Within GAM, a (101) slab of Ag2HgI4 in I-42m (film thickness 11.3 Å) is found to have an ionization energy of 5.91 eV.

Within SCAN+rVV10, a neutral Cu vacancy in PtCuTe4 in P2/m (48-atom cell, from the pure elements) (remark: doubtful: it includes the strain energy of another functional's geometry) is found to have a defect formation energy of 0.77 eV.

Within SevenNet-0 (machine-learned potential), a (10-10) slab of Fe3Al2Ge in P63/mmc (film thickness 4.2 Å) is found to have a surface energy of 1.92 J/m2.

Within PBEsol, Ba3MgAg2 in P4/mmm is found to have a bulk modulus of 23 GPa.

In experiments on LiO (P63/mmc), the optical gap is 3.0 eV (powder, 295 K, UV/Vis diffuse reflectance). Föppl-structure LiO was studied in LDA, where its computed widest gap near the Fermi level equals 2.252 eV and its computed gap between filled and empty levels equals 2.252 eV.

Within PBEsol, a (010) slab of KMnF4 in P21/c (film thickness 7.7 Å) is found to have a largest spin moment on one atom of 3.289 μB.

TaVMo in Imma was studied in r2SCAN+SOC, where its density of states within about 0.4 eV of the Fermi level equals 0.524 states/eV per atom and its energy of mixing from TaV2 and TaMo2 in the Fd-3m structure equals -104.5 meV/atom.

Cs3KV4N8 in P-4m2 was studied in r2SCAN, where its energy of mixing from CsVN2 and KVN2 in the Fd-3m structure equals -2.186 meV/atom.

Within vdW-DF-C09, a (110) slab of TaNiAl2 in P4/mmm (film thickness 6.0 Å) (remark: doubtful: it includes the strain energy of another functional's geometry) is found to have a surface energy of 2.39 J/m2.

Sc2AgAuSn2S8 in Imm2 was studied in LDA (remark: doubtful: it includes the strain energy of another functional's geometry), where its energy of formation equals -0.96 eV/atom.

Within LDA+SOC, a (110) slab of Pt5Al in P4/mmm (film thickness 9.8 Å) is found to have a density of states within about 0.2 eV of the Fermi level of 1.079 states/eV per atom.

Within r2SCAN+rVV10, a sheet of CoSeBr in Pmmn (2 layers) is found to have a computed band gap of 0.00 eV.